formula & symmetry & system & theory & remark & result & experimental value \\
\hline
AuPd$_6$Sb$_2$ & C2/m & (010) surface plane, 8.3 Å film & GGA-PBEsol & - & work function 4.89 eV & - \\
PdGeTe & P2$_1$3 & neutral Ge-on-Te antisite defect, 24-atom cell, from the pure elements & PET-OMat-S (machine-learned potential) & - & defect formation energy 0.80 eV & - \\
ZrNbTe4 & P-3m1 & Cr substituting for Nb, 1 in 4 & PBEsol+DMFT & - & largest lasting moment of a d shell in the paramagnet 3.362 μB; largest instantaneous moment of a d shell 3.593 μB & - \\
Cu$_2$AgAu & Pmmm & neutral Ag-on-Cu antisite defect, 32-atom cell, from the pure elements & optPBE-vdW & doubtful: it includes the strain energy of another functional's geometry & defect formation energy 0.36 eV & - \\
SrTe & P63/mmc & (10-10) surface, 11.9 Å film & HISS+SOC & - & electron affinity 2.98 eV & SrTe (Fm-3m): electron affinity = 2.4 eV (temperature dependence of conductivity and thermionic emission) \\
ScInGa2O6 & Cm & neutral O vacancy (next to 1 Ga), 30-atom cell, from the pure elements & GGA-PBEsol & - & defect formation energy 4.44 eV & - \\
PbPd$_2$Sc$_2$ & P4/mbm & - & SCAN+rVV10 & - & density of states within about 0.4 eV of the Fermi level 0.462 states/eV per atom & - \\
double perovskite PtZnLa$_2$O$_6$ & - & - & rMS-RPBEl & - & hole mass (harmonic mean over directions) 1.883 m_e & - \\
ordered W$_{0.5}$Mo$_{0.5}$ & R3 & - & r²SCAN & - & density of states within about 0.4 eV of the Fermi level 0.485 states/eV per atom & - \\
Mn4Co3 & R-3 & Cr substituting for Mn (next to 6 Co and 2 Mn), 1 in 16 & r²SCAN & doubtful & density of states within about 0.4 eV of the Fermi level 0.755 states/eV per atom; spin polarisation near the Fermi level 33.91 %; net spin moment of the cell 61.88 μB; largest spin moment on one atom 3.466 μB & - \\
Cu$_3$K$_2$RbAs$_2$ & R$\bar{3}$m & Sn on the As site, 1 in 8 & r²SCAN & - & substitution energy 2.16 eV & - \\
PtPdGe & P31m & - & r²SCAN & - & lattice constant a 6.587 Å; lattice constant c 3.682 Å & - \\